Computed values

r2SCAN meta-GGA gives the Ba-Zn-Cd compound Ba4ZnCd [Cmmm] a lowest optical phonon at the zone centre (negative if imaginary) of 41.60 cm⁻¹. r2SCAN meta-GGA predicts that sodium lead antimonide (Na2PbSb2) [Ibam] (remark: without LO-TO splitting) has a top optical phonon of 194 cm⁻¹. optB88-vdW predicts that In4AsPSb2 [I-4] has an energy of formation of -0.16 eV per atom. DFT (PBEsol) gives tantalum nickel silicide (TaNi2Si2) [I4/mmm] (remark: without LO-TO splitting) a top optical phonon of 564 cm⁻¹. HSE06 hybrid DFT predicts that γ′-Co3Ti (remark: doubtful) has a net moment of 0.72 μB per atom. DFT (PBEsol) predicts that Si5GeSn4 [R3m] has a density of states within about 0.2 eV of the Fermi level of 0.030 states/eV per atom, a shear modulus (Hill average) of 38.56 GPa, a Young's modulus (Hill average) of 96.28 GPa, an elastic constant C11 of 120.6 GPa, an elastic constant C12 of 39.48 GPa and an elastic constant C13 of 30.51 GPa. evGW0@r²SCAN predicts that AlInPAs [Pmm2] (uniaxially strained by +1.5% along [001], zero transverse strain) has a computed smallest direct gap of 1.672 eV. mBJ gives thallium silver bismuth chloride (Tl2AgBiCl6) [Fm-3m] a mean electron mass of 0.48 electron masses. GFN1-xTB (tight binding) gives PbSi6C [P-42m] a density of states within about 0.2 eV of the Fermi level of 0.387 states/eV per atom. DFT (PBEsol) predicts that hafnium aluminum boride (Hf3Al4B2) [R32] has a bulk modulus of 137 GPa. BEEF-vdW gives the Mo-Co compound Mo2Co [I4/mcm] (remark: without LO-TO splitting) a top optical phonon of 322 cm⁻¹. DD-RSH-CAM predicts that aluminum vanadium oxide (AlVO4) [F-43m] (+2% (001) biaxial strain) has a computed smallest direct gap of 8.380 eV. r2SCAN meta-GGA predicts that magnesium cadmium telluride (Mg2Cd3Te5) [I-4m2] (uniaxial strain ε = +2.4% along [100]) has a static permittivity of 9.3. MACE-MPA-0 (machine-learned potential) gives In2Ge2S7 [Fd-3m] a volume of 20.7 Å³ per atom. DFT (PBEsol) gives the Pd-Pt-Al compound PdPt3Al8 [Pm-3m] (remark: doubtful) a density of states within about 0.4 eV of the Fermi level of 0.343 states/eV per atom. SevenNet-l3i5 (machine-learned potential) gives ScSeO3Cl [P21/m] a volume of 18.0 Å³ per atom. rVV10 gives Mo2WSTe3Se2 [Cm] (-1.5% (001) biaxial strain) (remark: without LO-TO splitting) a top optical phonon of 358 cm⁻¹. DFT (PBEsol) gives Cs3KLi2P2 [Pm] a volume of 32.3 Å³ per atom. r²SCAN+rVV10 gives calcium cobalt ruthenium germanide (CaCoRuGe2) [I-4m2] a density of states within about 0.2 eV of the Fermi level of 0.550 states/eV per atom. HSE06 hybrid DFT predicts that VLi3Se2Te2 [Cmm2] has a volume of 32.5 Å³ per atom. PBE0+SOC gives PbCsO6I [P312] (in the unit cell of CsGeO6I) a computed smallest direct gap of 5.160 eV. DFT (PBEsol) gives magnesium zinc cadmium selenide (Mg2ZnCdSe4) [I-4] a volume of 25.6 Å³ per atom. PET-OMat-S (machine-learned potential) predicts that cesium indium telluride (CsInTe2) [I-4m2] has a shear modulus (Hill average) of 11.05 GPa, a Young's modulus (Hill average) of 27.75 GPa, an elastic constant C11 of 47.24 GPa, an elastic constant C12 of 1.94 GPa, an elastic constant C13 of 10.73 GPa and an elastic constant C33 of 30.12 GPa. DFT-LDA predicts that TiNBr [R-3m] has a computed smallest direct gap of 1.105 eV. DFT-LDA gives HfTi2Te6 [P-31m] a density of states within about 0.2 eV of the Fermi level of 0.470 states/eV per atom. DFT (PBEsol) predicts that HfNbCN [P4/mmm] has a density of states within about 0.2 eV of the Fermi level of 0.349 states/eV per atom, a mean Fermi velocity of 8.012 10⁵ m/s, a shear modulus (Hill average) of 192.8 GPa, a Young's modulus (Hill average) of 476.9 GPa, an elastic constant C11 of 569.7 GPa and an elastic constant C12 of 248.6 GPa. DFT-LDA predicts that Cr3Si-type PtMo3 has a volume of 15.0 Å³ per atom. In the lab, PtMo3 (Pm-3n) shows a volume of 15.50 Å³/atom (diffraction). HISS gives the Mg-Sc-Pd compound MgSc3Pd2 [P4/mmm] a volume of 19.7 Å³ per atom. r²SCAN+rVV10 predicts that GeFBr [Pmn21] has a computed smallest direct gap of 3.458 eV. DFT (PBEsol) gives alpha-ZrSi a density of states within about 0.4 eV of the Fermi level of 0.310 states/eV per atom. HSE06 hybrid DFT gives the La-Ta-Nb-Cu compound LaTaNbCu2 [I-4m2] a computed band gap of 0.00 eV. PET-OMat-S (machine-learned potential) gives wurtzite BeS [P63mc] (under an applied pressure of 4.5 GPa) (remark: without LO-TO splitting) a top optical phonon of 632 cm⁻¹.